Calculated properties

1. AlB2-type HfB2 (space group P6/mmm): PET-MAD, Reuss's bound at 300 K, on a structure that the potential relaxed and DFT didn't bulk modulus B0 171 GPa [experiment: bulk modulus 222 GPa]
2. NaCl-type CaSe: SCAN bulk modulus B0 53 GPa [experiment: bulk modulus 51 GPa]
3. ZnAl2O4 spinel: revPBE+D3 bulk modulus B0 195 GPa [experiment: bulk modulus 201.7 GPa (gahnite, powder, isothermal, third-order Birch-Murnaghan, unusually high K' = 7.62)]
4. delta′-LiAl3: r²SCAN+rVV10 bulk modulus B0 71 GPa
5. CuAs2O4 (space group P42/mbc): MS2 bulk modulus B0 28 GPa
6. cubic CdTe: r²SCAN+D4 bulk modulus B0 42 GPa [experiment: bulk modulus 43.7 GPa]
7. Mg2Pb (space group Fm-3m): BLYP bulk modulus B0 30 GPa [experiment: bulk modulus 38.6 GPa (Voigt average from measured stiffnesses)]
8. ErPdBi (space group F-43m): vdW-DF3-opt2 bulk modulus B0 88 GPa
9. Nb2SnC MAX phase (space group P63/mmc): HSE06 bulk modulus B0 182 GPa [experiment: bulk modulus 180 GPa (MAX phase)]
10. Mg48Si34O85(OH)62 (space group Pm): LDA, Reuss's bound, as under hydrostatic pressure bulk modulus B0 73 GPa
11. B2 TmZn: HSE06 bulk modulus B0 67 GPa [experiment: bulk modulus 70.7 GPa (300 K)]
12. α-BiB3O6 (space group C2): PBE0 bulk modulus B0 52 GPa [experiment: bulk modulus 38 GPa (high-pressure powder XRD)]
13. HgTe (space group F-43m): MS2 bulk modulus B0 43 GPa [experiment: bulk modulus 42.2 GPa (quoted from Landolt-Börnstein)]
14. zircon-type LuPO4: r²SCAN0 bulk modulus B0 168 GPa [experiment: bulk modulus 184 GPa (powder, high-pressure X-ray diffraction)]
15. rock-salt NaBr (space group Fm-3m): HSEsol bulk modulus B0 22 GPa [experiment: bulk modulus 22.6 GPa (4.2 K)]
16. half-Heusler LaPdBi: r²SCANh bulk modulus B0 78 GPa
17. hexagonal close-packed Re: HSEsol bulk modulus B0 422 GPa [experiment: bulk modulus 370 GPa]
18. PbBi2S4 (space group Pnma): PBE+D3 bulk modulus B0 54 GPa [experiment: bulk modulus 51 GPa (galenobismutite, single crystal, third-order Birch-Murnaghan fit to 20.9 GPa, X-ray diffraction under pressure)]
19. Cd2SiO4 (space group Fddd): vdW-DF2 bulk modulus B0 104 GPa [experiment: bulk modulus 119.5 GPa (by diffraction, on a single crystal)]
20. PtAs2 (space group Pa-3): SCAN bulk modulus B0 162 GPa [experiment: bulk modulus 224 GPa (cubic pyrite, powder, synchrotron X-ray diffraction in diamond anvil cell)]
21. tetragonal CaWO4: vdW-DF3-opt2 bulk modulus B0 83 GPa [experiment: bulk modulus 80.54 GPa (tetragonal, 293 K, Hill average of measured adiabatic single-crystal elastic constants)]
22. rock-salt YbAs: BLYP bulk modulus B0 51 GPa [experiment: bulk modulus 85 GPa (295 K, synchrotron powder X-ray diffraction under pressure)]
23. NaNO2 (space group Imm2): revPBE, Reuss's bound, as under hydrostatic pressure bulk modulus B0 18 GPa [experiment: bulk modulus 21.9 GPa (single crystal, diamond-anvil single-crystal XRD)]
24. NaSi3BO8 (space group P-1): AM05 bulk modulus B0 66 GPa [experiment: bulk modulus 69 GPa (reedmergnerite, single crystal, high-pressure X-ray diffraction)]